Simulation summary

| crystal | space group | system | theory | remark | result | experimental value |
|---|---|---|---|---|---|---|
| MnRuP4 | P2/m | - | r2SCAN meta-GGA | doubtful; without LO-TO splitting | highest phonon wavenumber at q = 0 (without LO–TO splitting) 477 cm-1 | - |
| HfOS | P4/nmm | - | B1WC | - | theoretical energy gap 2.0 eV | - |
| MgGeN₂ | No. 166 | - | PET-OMAD-S (machine-learned potential) | - | elastic stiffness c44 123.9 GPa; Poisson's ratio from the Hill-averaged bulk and shear moduli 0.187; vL (polycrystal) 8.512 km s⁻¹; vt (polycrystal) 5.280 km s⁻¹; θD from the mean sound velocity 819.4 K | - |
| WOBr₂I₂ | No. 12 | - | r2SCAN meta-GGA | doubtful: it includes the strain energy of another functional's geometry | formation energy -1.0 eV atom⁻¹ | - |
| NaLiAl₂Se₄ | No. 82 | - | TASK | - | CBM effective mass 0.53 m_e | - |
| Ti2VC3 | Immm | - | HSE06 hybrid DFT | - | theoretical energy gap 0.0 eV | - |
| brookite TiO₂ | No. 61 | strained +6.75% in shear between [100] and [001] | HSE06 hybrid DFT | without LO-TO splitting | highest phonon wavenumber at q = 0 (without LO–TO splitting) 888 cm-1 | unstrained TiO2 (rutile, P42/mnm): highest zone-centre phonon = 826 cm⁻¹ (Raman) |
| Rb₂PdAsP | No. 11 | biaxial ε∥ = +1.2%, (001) plane | PET-MAD-S 1.6 (machine-learned potential) | - | volume per atom 30 A^3/atom | - |
| Pt₂CuAl | No. 65 | - | PET-MAD-S 1.6 (machine-learned potential) | - | θD from the mean sound velocity 333.7 K | - |
| BaSrTe₂O₆ | No. 148 | - | r2SCAN meta-GGA | - | volume per atom 19 A^3/atom | - |
| InGaAl₄P₆ | No. 156 | - | r2SCAN meta-GGA | - | lowest zone-centre optic mode frequency (negative when imaginary) 48.74 cm-1; ε∞ (isotropic average) 7.986; n_avg (long-wavelength limit, mean over directions) 2.826 | - |
| ordered Hg₀.₆Zn₀.₄Te | No. 119 | - | PET-OMAD-S+D3(BJ) (machine-learned potential) | - | elastic stiffness c44 21.33 GPa; Poisson's ratio from the Hill-averaged bulk and shear moduli 0.368; vL (polycrystal) 3.044 km s⁻¹; vt (polycrystal) 1.393 km s⁻¹; θD from the mean sound velocity 149.4 K | - |
| Rb₂CaMgF₆ | No. 225 | under an applied pressure of 1.5 GPa | DFT-LDA | - | lowest zone-centre optic mode frequency (negative when imaginary) 64.56 cm-1 | - |
| Ru₃HgSiGe | No. 139 | - | GGA-PBEsol | - | volume per atom 14 A^3/atom | - |
| TiAgZn₂ | No. 225 | - | DFT-LDA | - | formation energy -0.2 eV atom⁻¹ | - |
| Y3InS | Pm-3m | - | GGA-PBEsol | - | electronic DOS in a window of about ±0.2 eV centered on the Fermi energy 0.470 states/eV per atom; G_VRH 41.48 GPa; aggregate Young's modulus Y (VRH) 104.3 GPa; elastic stiffness c11 181.5 GPa; elastic stiffness c12 17.00 GPa; elastic stiffness c44 25.24 GPa | - |
| CaNiC | No. 131 | lattice fixed to that of CaNiN | r2SCAN meta-GGA | - | electronic DOS in a window of about ±0.2 eV centered on the Fermi energy 0.372 states/eV per atom; highest spin moment of any atom 0.000 Bohr magnetons | - |
| LaIn₂O₄I | No. 123 | - | HSE06 hybrid DFT | - | CBM effective mass 0.17 m_e | - |
| LiO₈ | No. 22 | - | MS0 | - | formation energy -0.2 eV atom⁻¹ | - |
| IrGe₂ | No. 191 | - | RPA@r2SCAN | - | formation energy 0.7 eV atom⁻¹ | - |
| Au₃SF₂ | No. 71 | - | rVV10 | - | electronic DOS in a window of about ±0.2 eV centered on the Fermi energy 0.268 states/eV per atom | - |
| YRhCuZn | No. 216 | - | optB88-vdW | doubtful: it includes the strain energy of another functional's geometry | formation energy -0.4 eV atom⁻¹ | - |
| CrAl | No. 63 | - | DFT-LDA | - | magnetization M 0.0 Bohr magnetons per atom | - |
| Sn3Ge2Pb | I-4m2 | - | r2SCAN+D3(BJ) | - | formation energy 0.1 eV atom⁻¹ | - |
| Cs₄BeBi₂ | No. 166 | - | DFT-LDA | - | theoretical energy gap 0.7 eV | - |
| Mn₂FeIn | No. 216 | - | PET-OMat-S (machine-learned potential) | not the ground state; without LO-TO splitting | highest phonon wavenumber at q = 0 (without LO–TO splitting) 251 cm-1 | - |
| ordered In₀.₆Al₀.₄As | No. 160 | [0001] axis strained uniaxially by +3% | MACE-MPA-0 (machine-learned potential) | - | lowest zone-centre optic mode frequency (negative when imaginary) 32.50 cm-1 | - |
| CaMg₂Bi₂ | No. 164 | biaxial ε∥ = +1.5%, (0001) plane | GGA-PBEsol | - | lowest zone-centre optic mode frequency (negative when imaginary) 55.87 cm-1; direction-averaged lattice contribution to the thermal conductivity at 300 K 3.748 W/m·K; phonon thermal conductivity perpendicular to the c-axis at 300 K 3.737 W/m·K; κL,c(300 K) 3.770 W/m·K; mean κ_lat of the monoisotopic crystal at T = 300 K 3.765 W/m·K | unstrained CaMg2Bi2 (P-3m1): thermal conductivity = 2.91 W/(m K) (polycrystal, 295 K, less the electrons' part, measured total less Wiedemann-Franz electronic part); unstrained CaMg2Bi2 (P-3m1): thermal conductivity = 2.9 W/(m K) (polycrystal, 302 K, less the electrons' part) |
| L12 FePt₃ | - | [110] axis strained uniaxially by +1.5% | MACE-MPA-0 (machine-learned potential) | not the ground state; without LO-TO splitting | highest phonon wavenumber at q = 0 (without LO–TO splitting) 183 cm-1 | - |
| InAlPAs | No. 25 | [001] axis strained uniaxially by +0.75% | DFT-LDA | - | strain energy 0.246 meV/atom; axial stress under uniaxial loading (tensile positive) 0.472 GPa | - |
| ordered Mg₀.₆Zn₀.₄S | No. 166 | - | HSE06 hybrid DFT | - | lowest zone-centre optic mode frequency (negative when imaginary) 64.98 cm-1 | - |
| MoPd6Al | P4/mmm | - | GGA-PBEsol | without LO-TO splitting | highest phonon wavenumber at q = 0 (without LO–TO splitting) 244 cm-1 | - |